Computed values

crystal & space group & theory & V/N [Å³ per atom] & measured \\
\hline
Mo$_{2}$AsS$_{2}$ & P2$_{1}$/m & r²SCAN & 17.3 & - \\
SnGa$_{2}$CaO$_{6}$ & R$\bar{3}$ & HSE06 & 13.0 & - \\
Al$_{3}$Co$_{2}$Ti$_{3}$ & P$\bar{6}$2m & GGA-PBEsol & 14.3 & - \\
TcCs$_{2}$F$_{6}$ & P$\bar{3}$m1 & GGA-PBEsol & 18.5 & volume 18.66 Å³/atom (200 K, diffraction) \\
SnZrO$_{4}$ & C2/c & r²SCAN & 11.5 & - \\
CuPt$_{3}$Co$_{2}$ & P4/mmm & r²SCAN & 13.4 & - \\
ZrZn$_{2}$Ge$_{2}$ & Cmcm & PET-OMAD-S (machine-learned potential) & 16.1 & - \\
ordered Cs$_{2}$S$_{0.5}$Se$_{0.5}$ & R$\bar{3}$m & r²SCAN & 47.8 & - \\